Calculated properties

Co4BC (I422, no. 97), spins ferromagnetic by LDA (VWN) → calculated bandgap energy 0.0 eV
intermetallic CuCdGa4Bi4 (C222, no. 21), at 4.5 GPa by PBE → cell volume per atom 24 A^3/atom
scandium pyrogermanate (C2/c, no. 15) by PET-OMAD-S (machine-learned potential) → cell volume per atom 12 A^3/atom
RuCoNi2Si8 (P4mm), -1.5% biaxial strain in the (100) plane by PBEsol → cell volume per atom 13 A^3/atom
Eu3CdO4 (europium cadmium oxide) (Pm-3m, no. 221) by PBEsol → magnetic moment 2.6 μB/atom
intermetallic Ru2RhNi (P3m1, no. 156) by PBE → calculated bandgap energy 0.0 eV
Sc3YIn2N6 (C2/m) by PBEsol → calculated bandgap energy 0.6 eV
TaWMo2N4 (Pmm2) by PET-OMAD-S (machine-learned potential) → lowest q = 0 optical phonon frequency ν_opt (minus sign if imaginary) 115.7 cm^-1
WMoSe4, sheet, +1% biaxial strain in its plane by PBEsol → E_vac − E_VBM 5.3 eV
In4Ga3Sb7 (indium gallium antimonide) (R3m, no. 160), R3m order with 43% unlike pairs by PET-OMAD-S (machine-learned potential) → E_f -0.1 eV per atom
ordered Cd0.5Hg0.5MnS2 (P3m1, no. 156), on the lattice of CdHgZn2S4 by PBEsol → magnetic moment 1.2 μB/atom
LuAgAs4O12 (P-1, no. 2) by PBEsol → cell volume per atom 14 A^3/atom
wurtzite SiGe (P63mc) by LDA → θ_D^el 469.1 K
cubic Mn3Ga (Fm-3m, no. 225), spins alternating (110) planes by PBEsol → average DOS within approximately ±0.4 eV of the Fermi level 1.213 states/eV per atom, maximum spin magnetic moment on a single atom 1.853 Bohr magnetons, energy difference ΔE with respect to the ferromagnetically initialised state -23.60 meV per Mn atom; vs experiment: Mn3Ga (I4/mmm): ordered moment 2 μB (powder, for Mn, neutron diffraction)
TiW (P21/m), +1.5% biaxial strain in the (001) plane by rev-vdW-DF2 → cell volume per atom 16 A^3/atom
TiHf2NbC4 (titanium hafnium niobium carbide) (C2/m, no. 12) by r2SCAN → cell volume per atom 12 A^3/atom